We ran PW91 on tetragonal AlScN2 (P4/mmm) (+3% biaxial strain in the (100) plane) and found that its m_h* (harmonic average over directions) is 0.268 m_0, its strain energy E_s is 27.16 meV atom⁻¹ and its average in-plane stress (tensile positive) is 13.86 GPa.

We ran PBE on tetragonal SnSi4C5 (I-4m2) (remark: doubtful) and found that its m_h* (harmonic average over directions) is 0.525 m_0.

Measurements on Si (Fd-3m) find a highest zone-centre phonon of 520 cm⁻¹ (Raman scattering). We ran LDA on open-framework Si (Si24) (Cmcm) (remark: without LO-TO splitting) and found that its ω_max(Γ) is 539 cm^-1.

We ran PBE on orthorhombic ZrGeH2 (Pmm2) and found that its formation energy per atom is 0.06 eV/atom.

We ran LDA on tetragonal Hf2PbBaO6 (P4/mmm) and found that its calculated band gap is 3.53 eV.

We ran PBEsol on rhombohedral AlAg (R-3m) (-2% uniaxial strain along [1-100]) and found that its average DOS within approximately ±0.2 eV of the Fermi level is 0.338 states/eV per atom, its strain energy E_s is 0.203 meV atom⁻¹ and its uniaxial stress σ (positive in tension) is -0.728 GPa.

When orthorhombic CdMgSSe (Pmm2) (+1% uniaxial strain along [010]) is calculated with PBEsol, the atomic volume is 25.4 Å^3/atom.

We ran r²SCAN+rVV10 on tetragonal Ti4CaSrBa2O12 (I4/mmm) and found that its atomic volume is 12.1 Å^3/atom.

We ran LAK on Ag2MnV3O8 (R3m) (remark: not the ground state) and found that its net magnetic moment μ is 0.57 μ_B/atom.

Experimentally, RhAl (B2, Pm-3m) at ambient pressure has a = 2.981 Å. Experimentally, RhAl (Pm-3m) at ambient pressure has a density of 8.1 g/cm³ (X-ray). When CsCl-type rhodium aluminide (at 10 GPa) is calculated with r²SCAN, the length of lattice vector a is 2.936 Å, the ρ_calc is 8.521 g/cc, the average nearest-neighbor distance is 2.543 Å, the shortest bond length from Rh to its first coordination sphere is 2.543 Å, the first-shell Rh bond distance (max.) is 2.543 Å and the (V − V_0)/V_0 is -4.123 %.

We ran r²SCAN on monoclinic Ti2Sc2O7 (C2/m) (+0.75% uniaxial strain along [100]) and found that its conduction-band effective mass is 3.12 m_0.

We ran PBEsol on AlIn2GaAs2Sb2 (Pmm2) and found that its formation energy per atom is -0.15 eV/atom.

When trigonal HgCdS2 (P3m1) (-2.4% biaxial strain in the (10-10) plane) is calculated with PBEsol, the strain energy E_s is 7.253 meV atom⁻¹ and the average in-plane stress (tensile positive) is -1.829 GPa.

When Ni6GeSi (P4/mmm) (-2% biaxial strain in the (001) plane) is calculated with PBE, the length of lattice vector a is 3.471 Å, the cell length c is 7.230 Å, the ρ_calc is 8.635 g/cc, the average nearest-neighbor distance is 2.454 Å, the shortest bond length from Ni to its first coordination sphere is 2.454 Å and the first-shell Ni bond distance (max.) is 2.541 Å.

When VSn2S3Se3 (P3m1) is calculated with PBE+D3(BJ), the formation energy per atom is -0.52 eV/atom.

Experiment gives NbP (I41md) a bulk modulus of 207 GPa (synchrotron XRD in a diamond anvil cell). When tetragonal niobium phosphide (I41md) is calculated with LDA, the bulk modulus K is 210 GPa.